Simulation summary

DFT-PBEsol gives rock-salt lead selenide (under biaxial strain of +0.5% in the (111) plane) a V/N of 28.5 Å3/atom. When unstrained PbSe (Fm-3m) is measured, the volume is 28.71 Å³/atom (diffraction). DFT-PBEsol gives ordered Cd0.5Zn0.5Te in #156 (+1.6% [1-100] uniaxial strain) a calculated band-gap energy of 0.66 eV. DFT-PBE predicts that InGaN2 in R3m (-3.6% biaxial strain in the (0001) plane, other dimensions held) has a nearest-neighbor distance averaged over all atoms of 1.974 angstrom, a minimum first-shell coordination distance d_min of Ga of 1.909 angstrom and a distance from gallium to the furthest atom in its first coordination sphere of 1.989 angstrom. DFT-PBEsol gives TiBi2PbO6 in #146 (under biaxial strain of -1% in the (0001) plane) a lattice strain Δd/d0 of the (0001) planes of 1.901 %. PET-OMAD-S (machine-learned potential) gives Zr2Tl3Al3 in P-4m2 an elastic modulus C44 of 33.87 GPa. PET-OMat-S (machine-learned potential) gives Sc3YO6 in #146 (under biaxial strain of +1.5% in the (11-20) plane) an energy difference ΔE with respect to the unstrained lattice of 4.437 meV per atom and an average in-plane stress (tensile positive) of 3.616 GPa. DFT (LDA) gives Ga3AlN4 in Pm a conduction-band effective mass of 0.23 m0. LAK gives ordered CoNiGe0.5Si1.5 in #6 a calculated band-gap energy of 0.00 eV. r²SCAN+D3(BJ) predicts that TaMoC2 in P4/mmm (+1% uniaxial strain along [110]) has a V/N of 10.7 Å3/atom. DFT-PBEsol predicts that Ti2InC in P63/mmc (+0.75% uniaxial strain along [11-20]) has a V/N of 14.7 Å3/atom. DFT (LDA) gives ordered Ga0.5Al0.5N in #166 a calculated band-gap energy of 2.21 eV. DFT-PBE gives ordered ScMg0.5Cd0.5AlO4 in #6 a conduction-band effective mass of 0.46 m0.